Simulation summary

## half-Heusler ScPdSb (F-43m), +1% biaxial strain in the (001) plane
LDA results
energy relative to the unstrained structure: 2.144 meV atom⁻¹
average in-plane normal stress (+ tensile, − compressive): 1.692 GPa

## tetragonal ScCo2Ag (P4/mmm)
PBEsol results
aggregate compressional wave velocity VP: 5.441 km s⁻¹
transverse sound velocity vt of the polycrystalline aggregate: 2.914 km s⁻¹
Debye temperature from elastic constants: 404.3 K

## rhombohedral Cd4HgTe5 (R3m), shear strain of +3% between the [11-20] and [0001] directions
PET-MAD-S 1.6 (machine-learned potential) results
energy relative to the unstrained structure: 0.946 meV atom⁻¹
shearing stress: 0.303 GPa

## In3Ga5P2As6 (R3m), +0.8% biaxial strain in the (0001) plane
CAM-B3LYP results
computed min. direct gap: 2.881 eV
energy relative to the unstrained structure: 1.557 meV atom⁻¹
average in-plane normal stress (+ tensile, − compressive): 1.274 GPa

## tetragonal Zn3MoN4 (I-42m)
HISS results
second-order elastic constant C33: 229.8 GPa
second-order elastic constant C44: 98.10 GPa
polycrystalline Poisson's ratio ν (Hill average): 0.309
aggregate compressional wave velocity VP: 6.668 km s⁻¹
transverse sound velocity vt of the polycrystalline aggregate: 3.505 km s⁻¹
Debye temperature from elastic constants: 510.3 K

## trigonal YZr3Al8 (P3m1)
r2SCAN+D3(BJ) results
DOS within ~0.4 eV of EF: 0.385 states/eV per atom

## orthorhombic LaPt2Zn2 (Fmmm)
r2SCAN+D3(BJ) results
atomic volume: 19.1 A^3/atom

## trigonal AlNbMo4 (P-3m1)
PET-OMat-S (machine-learned potential) results
second-order elastic constant C44: 57.26 GPa
polycrystalline Poisson's ratio ν (Hill average): 0.356
aggregate compressional wave velocity VP: 5.728 km s⁻¹
transverse sound velocity vt of the polycrystalline aggregate: 2.707 km s⁻¹
Debye temperature from elastic constants: 359.6 K

## monoclinic Ag6AsPS8 (Pm)
DD-PBE0 results
computed band gap: 1.78 eV

## hexagonal CuAl (P6/mmm), lattice parameters set to NiAl values
optB86b-vdW results
DOS within ~0.2 eV of EF: 0.273 states/eV per atom

## tetragonal Ti2ZnGe (P4/mmm)
PBEsol results
remark: without LO-TO splitting
ω_max(Γ): 331 cm-1

## orthorhombic W2PtPd3 (Pmm2)
BLYP results
formation energy: -0.12 eV atom⁻¹

## tetragonal Bi2O2Se (bismuth oxyselenide) (I4/mmm), biaxially strained by +1.5% in the (110) plane
B1WC results
computed min. direct gap: 2.218 eV
energy relative to the unstrained structure: 4.094 meV atom⁻¹
average in-plane normal stress (+ tensile, − compressive): 2.592 GPa

## Cs2CdO2 (I4/mmm)
MACE-MPA-0 (machine-learned potential) results
formation energy: -1.16 eV atom⁻¹

## trigonal Te4As3PCl4 (P3m1)
r2SCAN+D3(BJ) results
formation energy: -0.35 eV atom⁻¹

## LaTaO4 (I41/a), at 1.5 GPa
r2SCAN+D3(BJ)-ATM results
static relative permittivity: 16.4
measured: LaTaO4 (monoclinic P21/c) at ambient pressure: static permittivity 21.2 (ceramic, 300 K, infrared reflectivity fit)

## monoclinic GeSi3C6 (Cm), external pressure of 15 GPa
LDA results
DOS within ~0.2 eV of EF: 0.162 states/eV per atom

## HfSnPtSe6 (Cm)
r2SCAN+D3(BJ) results
harmonic average of the effective mass of holes over crystal directions: 0.536 m0

## monoclinic NbSe2Br2 (C2/m), lattice parameters set to NbSe2I2 values
r2SCAN+D3(BJ)-ATM+SOC results
computed band gap: 1.26 eV

## tetragonal W3Mo5 (P-4m2), lattice parameters set to Ta3Mo5 values
MS0 results
remark: doubtful: the average over energy may be far from the value at the Fermi level itself, and can even change the other way
DOS within ~0.2 eV of EF: 0.520 states/eV per atom

## Li2HfBr6 (R-3)
r2SCAN results
formation energy: -1.81 eV atom⁻¹

## orthorhombic PtMn3B2 (Fmm2)
r2SCAN results
ρ: 9.728 g/cc
mean nearest-neighbour distance: 2.256 Å
unit-cell edge length a: 4.569 Å
b lattice parameter: 7.445 Å
lattice constant c: 7.657 Å
Pt-site bond length averaged over the 15 nearest neighbours: 2.657 Å

## orthorhombic BaPbHf2O6 (Imm2)
PBEsol results
bulk elastic modulus: 148 GPa

## trigonal Ta2NbRh9 (P-3m1)
r2SCAN results
formation energy: -0.62 eV atom⁻¹

## Mn4Fe2SiGe5 (Immm)
r2SCAN results
formation energy: -0.09 eV atom⁻¹

## orthorhombic InGa2P2Sb (Imm2), ε_[010] = -0.75%, uniaxial
PBEsol results
lowest q = 0 optical phonon frequency ν_opt (minus sign if imaginary): 38.18 cm-1

## cubic CaZrZnGa (F-43m)
r2SCAN results
formation energy: -0.24 eV atom⁻¹

## KRhF6 (R-3), at 10 GPa
PBEsol results
remark: without LO-TO splitting
ω_max(Γ): 661 cm-1

## AlB2-type chromium diboride, biaxially strained by +2.25% in the (11-20) plane
vdW-DF2 results
DOS within ~0.2 eV of EF: 0.613 states/eV per atom
average band velocity magnitude at EF: 2.972 10⁵ m/s
spin polarisation of the electronic states near the Fermi level: 53.89 %
max. atomic spin moment ms: 1.828 Bohr magnetons
measured: unstrained CrB2 (hexagonal C32 (AlB2-type), P6/mmm): ordered moment 0.5 μB (single crystal, for Cr, neutron scattering)

## Ga2In2As3Sb (Fmm2)
PBEsol results
atomic volume: 26.8 A^3/atom

## rhombohedral Sr2SSe (R3m)
PBEsol results
formation energy: -2.05 eV atom⁻¹

## monoclinic HgPb2I3Cl (Cm)
PBEsol results
formation energy: -0.72 eV atom⁻¹